ordered Rb<sub>0.5</sub>Li<sub>0.5</sub>I (P4/mmm); DFT-PBEsol; mean atomic volume: 39.7 Å3/atom
CsCl-type YZn; DFT-PBEsol; mean atomic volume: 21.8 Å3/atom; vs experimental value: volume = 22.90 Å³/atom (diffraction)
SnPbTe<sub>2</sub> (P4/mmm); PET-OMAD-S (machine-learned potential); transverse wave speed c<sub>T</sub> in a polycrystalline solid: 1.678 km s⁻¹; elastic-constant Debye temperature T<sub>D</sub>: 175.0 K; vs experimental value: Pb0.50Sn0.50Te (alloy, NaCl type, Fm-3m): Debye temperature = 181.7 K (6.8e+19 carriers per cm³, from elastic constants)
TaRe<sub>2</sub> (P-3m1); PET-OMat-S (machine-learned potential); G<sub>H</sub>: 120.3 GPa; modulus of elasticity (Hill average): 316.4 GPa; elastic constant C<sub>11</sub>: 457.2 GPa; elastic constant C<sub>12</sub>: 220.3 GPa; elastic constant C<sub>13</sub>: 194.5 GPa; elastic constant C<sub>33</sub>: 431.9 GPa
ordered Mg<sub>2</sub>Sn<sub>0.5</sub>Ge<sub>0.5</sub> (P4/mmm); DFT (LDA); calculated VBM–CBM gap: 0.00 eV
MgZn<sub>2</sub>Se<sub>3</sub> (I-4m2); WC; enthalpy of formation: -0.82 eV/atom
ordered Mg<sub>0.5</sub>Cd<sub>0.5</sub>Se (R3m); DFT-PBEsol; mean atomic volume: 27.2 Å3/atom
BaCO<sub>3</sub> (barium carbonate) (R3m), +1.5% [0001] uniaxial strain; GW (G₀W₀@PBE); calculated E<sub>g</sub>^dir: 7.210 eV
ScAg2Al (Fm-3m); DFT-PBEsol; incompressibility: 107 GPa
BV<sub>2</sub> (P-3m1); PET-OMAD-S (machine-learned potential) (remark: without LO-TO splitting); highest-frequency Γ mode without LO–TO splitting: 651 cm-1
L21 ScAg<sub>2</sub>In; DFT (LDA); mean atomic volume: 17.9 Å3/atom; vs experimental value: volume = 18.97 Å³/atom (diffraction)
LiAlGe (I4<sub>1</sub>md); PET-OMat-S (machine-learned potential); enthalpy of formation: -0.05 eV/atom